Pd5Ge2 (space group C2/c) by DFT (r2SCAN) => calculated electronic band gap 0.0 eV
(103) Co2Fe3 surface (space group I4/mmm, No. 139) by DFT (r2SCAN) => vacuum work function 4.4 eV
Cs2In7Sb (space group P-4m2) by r²SCAN+rVV10 => E_f -0.3 eV per atom
CaTl2 (space group P63/mmc) by r²SCAN+rVV10 => magnetization M 0.0 Bohr magnetons per atom
magnesium heptaboride (MgB7) (space group Imma, No. 74) by hybrid DFT (HSE06) => calculated electronic band gap 2.2 eV; vs experiment: band gap 1.9 eV (single crystal, UV-vis spectroscopy)
(001) IrNi3Sc4 surface (space group Pmmm, No. 47), spin-restricted by DFT (r2SCAN) => surface energy per unit area 1.5 J m⁻²
Ba3LaO4 (space group R-3m, No. 166), neutral vacancy on the O sublattice by DFT (r2SCAN) => change in net spin moment caused by a single vacancy 0.00 μB
Al2Ba5Sb6 (space group Pbam, No. 55) by hybrid DFT (HSE06) => calculated direct band gap 0.50 eV, calculated electronic band gap Eg with SOC included 0.44 eV
N2Tm3 (space group P-3m1, No. 164) by r²SCAN+D4 => density 10.51 g/cm^3, energy relative to competing phases 48 meV atom⁻¹, density of states at the Fermi level 0.28 per eV per atom
BaGa2SiS6 (space group P1) by derived from HSE06, and from the study of self-trapping (r²SCAN, with the carrier's self-interaction removed), with any spin-orbit correction => calculated band gap (including any spin-orbit correction) minus the self-trapped hole level depth 2.74 eV
Ga4GeAs2Se (space group I-42m), (101) surface by r²SCAN+rVV10 => surface energy per unit area 0.9 J m⁻²
Cu4NaSb2 (space group R-3m, No. 166) by DFT (r2SCAN) => crystal elongation from the Wulff construction 1, flatness of the minimum-surface-energy crystal shape 1.74, fraction of the Wulff shape covered by the predominant {hkl} family 32 %, average surface energy of the equilibrium crystal shape 0.537 J m⁻², E_f of a 5 nm nanoparticle -0.040 eV per atom, sphericity of the Wulff shape 0.89
Mo2Si3Ti3 (space group Amm2, No. 38) by r²SCAN+rVV10 => crystal elongation from the Wulff construction 1.03, flatness of the minimum-surface-energy crystal shape 1.24, fraction of the Wulff shape covered by the predominant {hkl} family 20 %, average surface energy of the equilibrium crystal shape 2.406 J m⁻², E_f of a 5 nm nanoparticle -0.361 eV per atom, sphericity of the Wulff shape 0.96
perovskite O3ScV by r²SCAN+U => cell volume per atom 10 Å3/atom
(321) Rh3Sn7 surface (space group Im-3m, No. 229) by DFT (r2SCAN) => surface energy per unit area 0.7 J m⁻²
In2N2NbTi3 (space group P3m1, No. 156), neutral vacancy on the In sublattice by DFT (r2SCAN) => change in net spin moment caused by a single vacancy 0.00 μB